Computed values

Calculations on ZrAsSe (No. 71) with r²SCAN yield a solar absorptance at zero transmittance of 55 %, a VLT (10 nm film) of 30 %, a width of the hyperbolic frequency range of 0.28 eV and an average interband dielectric loss factor ε″ over the 800–2500 nm band of 13.
With r²SCAN, we obtain for Pd8InGa2 (C2/m) a number of 4s electrons per gallium atom in filled states of 1.1, an E_F-referenced center of mass of the occupied Ga 4s partial DOS of -7.17 eV, a number of 4p electrons per gallium atom in filled states of 2.0 and an E_F-referenced center of mass of the occupied Ga 4p partial DOS of -3.95 eV.
With r2SCAN+rVV10, we obtain for In₂HfI₄Br₂ (No. 12) a Hf–Br nearest-neighbor distance of 2.57 Å, a Hf–I nearest-neighbor distance of 2.85 Å and an In–Br nearest-neighbor distance of 3.47 Å.
With r²SCAN, we obtain for MnNi₉Si₂ (No. 123) a worst-axis ρ_0λ of 15.8 ×10⁻¹⁶ Ω m² and a degree of spin polarization of the current of 52 %.
With r2SCAN+rVV10, we obtain for Na₄CP₂O₇·2H₂O (No. 81) a cell volume per atom of 11.1 A^3/atom. In the lab, Na4CP2O7·2H2O (P-4) shows a volume of 11.65 Å³/atom (diffraction).
With r²SCAN, we obtain for CaAu3Si2 (C2/m) a mean atoms-in-molecules (AIM) basin volume for Ca of 13.6 Å3, a mean atoms-in-molecules (AIM) basin volume for Au of 23.9 Å3 and a mean atoms-in-molecules (AIM) basin volume for Si of 15.3 Å3.
With r2SCAN+rVV10, we obtain for NaHoCdCl₆ (No. 163) (remark: 4f levels left out) an E above hull of 6 meV atom⁻¹ and a mass density of 3.65 g/cm3.
Calculations on K3Cr(O2)4 (I-42m) with r²SCAN yield a computed energy gap of 2.49 eV.
With r²SCAN, we obtain for PdPtGa₄ (No. 123) a number of 4p electrons per gallium atom in filled states of 2.0 and an E_F-referenced center of mass of the occupied Ga 4p partial DOS of -3.82 eV.
With r²SCAN, we obtain for AuIn₆Ge₂ (No. 189) an interband contribution to ε_2 at 0.5 eV of 127, an interband contribution to ε_2 at 0.75 eV of 109, an interband contribution to ε_2 at 1 eV of 78, an interband contribution to ε_2 at 1.25 eV of 67, an interband contribution to ε_2 at 1.5 eV of 56 and an interband contribution to ε_2 at 2 eV of 30.
Calculations on AgCu₂NiCl₆ (No. 2) with r2SCAN+U yield a mean atoms-in-molecules (AIM) basin volume for Ag of 18.7 Å3, a mean atoms-in-molecules (AIM) basin volume for Cu of 14.8 Å3, a mean atoms-in-molecules (AIM) basin volume for Ni of 10.2 Å3 and a mean atoms-in-molecules (AIM) basin volume for Cl of 25.2 Å3.
Calculations on K₂BaPbBi₂ (No. 26) with r2SCAN+rVV10 shifted to the HSE06 gap yield a computed E_onset − E_g of 0.38 eV, an E_onset (direct absorption, α = 10/μm) of 1.00 eV, a direct absorption coefficient at 589 nm of 35 per μm and an ideal solar cell efficiency η (thickness L = 0.5 μm, direct absorption) of 4.4 %.
With r²SCAN, we obtain for CrRuRhSi (No. 216) a cell volume per atom of 13.0 A^3/atom.
Calculations on Ca₃P (No. 11) with r2SCAN+rVV10 yield an elastic modulus c11 of 51.8 GPa, an elastic modulus c12 of 6.0 GPa, an elastic modulus c13 of 12.9 GPa, an elastic modulus c22 of 79.4 GPa, an elastic modulus c23 of 17.8 GPa and an elastic modulus c33 of 42.7 GPa.
With r2SCAN+rVV10, we obtain for C₁₆H₂₂N₂O₅ (No. 1) a density of states effective mass for electrons of 4.5 m_0, an effective density of states in the conduction band at 300 K of 2.4e+20 cm⁻³, a ΔE to next CB of 0.82 eV, a valence-band hole effective mass of 9.5 m_0, a hole density-of-states effective mass of 7.0 m_0 and a N_v at 300 K of 4.7e+20 cm⁻³.
Calculations on Pd₃InSb₂ (No. 11) with r²SCAN yield a bare conduction-electron plasma energy E_p of 4.48 eV, a minimum Drude plasma frequency over polarization directions of 3.46 eV, a lowest volume plasmon energy E_p of 14.13 eV, a localized surface plasmon resonance quality factor −ε_1/ε_2 at 633 nm of 0.34, a solar absorptance at zero transmittance of 36 % and a VLT (10 nm film) of 22 %.